Computed values

Task: estimate the DFT (PBEsol) result for Pb replacing In in rhombohedral Al2 Ga1 In1 O6 (R3) (1-in-4 replacement).
Answer: a-axis length 5.065 angstrom, cell length c 13.44 angstrom, mean distance between the dopant and its 6 nearest neighbours 2.312 angstrom and ΔV_atom/V_atom 1.329 %

Task: estimate the DFT (PBE) result for B27-titanium monoboride(001) (film thickness 9.0 Å) (remark: doubtful: it includes the strain energy of another functional's geometry).
Answer: surface energy σ 3.11 J m-2

Task: estimate the DFT-LDA result for monoclinic Ag1 Au1 Pt2(010) (C2/m) (film thickness 5.6 Å).
Answer: density of states within about 0.2 eV of the Fermi energy 0.833 states/eV per atom

Q: What does SevenNet-0 (machine-learned potential) give for monoclinic Cd1 O6 Se2 Zn1 (P2₁/c)?
A: The polycrystalline transverse sound velocity is 2.144 km/s and the Debye temperature derived from elastic moduli is 303.5 K.

In the lab, InSe (P63/mmc) shows a band gap of 1.34 eV (as the energy of the lowest free exciton, at 17 K, by optical absorption, on a single crystal).
Task: estimate the PBE+D3(BJ) result for Bi replacing Se in beta-indium monoselenide (1-in-16 replacement).
Answer: calculated largest energy gap near the Fermi level 0.209 eV and calculated highest occupied to lowest unoccupied eigenvalue gap 0.000 eV

Task: estimate the DFT (PBEsol) result for rhombohedral Cd1 S5 Zn4(11-20) (R3m) (film thickness 7.7 Å).
Answer: surface energy σ 0.43 J m-2

Q: What does DFT-LDA give for Cu replacing Si (next to 5 Si, 3 Ti and 2 V) in monoclinic Ge1 Si7 Ti2 V2 (C2) (14.3% Cu doping)?
A: The density of states within about 0.4 eV of the Fermi energy is 0.535 states/eV per atom.

Task: estimate the HSE06 hybrid DFT result for a neutral missing Mo atom (next to 3 S and 3 Te) in a sheet of Mo4 S3 Se1 Te4 (36-atom supercell) (remark: doubtful: a hybrid seldom loses a moment, so this one has probably kept a false state from its start).
Answer: calculated largest energy gap near the Fermi level 0.566 eV, calculated highest occupied to lowest unoccupied eigenvalue gap 0.566 eV, net spin magnetization integrated over the cell 0.000 μB and largest atomic spin magnetic moment 0.244 μB

Task: estimate the Stillinger-Weber (force field) result for rhombohedral Cd1 S4 Se1 Zn4 (R3m).
Answer: G_Hill 30.80 GPa, VRH-averaged elastic modulus E 82.17 GPa, C11 128.2 GPa, C12 61.66 GPa, C13 58.29 GPa and C33 129.8 GPa

Q: What does r2SCAN meta-GGA give for monoclinic Al1 As2 In2 P1(010) (Cm) (film thickness 6.3 Å)?
A: The EA is 4.57 eV.

Q: What does rev-vdW-DF2 give for Sn replacing Sb (site 1 of 2) in rhombohedral Ge1 S4 Sb2 (R3m) (1-in-8 replacement)?
A: The a-axis length is 3.847 angstrom, the cell length c is 37.77 angstrom, the mean distance between the dopant and its 6 nearest neighbours is 2.839 angstrom and the ΔV_atom/V_atom is -0.628 %.

Q: What does DFT (PBE) give for the (010) surface of In2SbBi (P21/m) (9.7 Å film) (remark: doubtful)?
A: The density of states within about 0.2 eV of the Fermi energy is 0.359 states/eV per atom.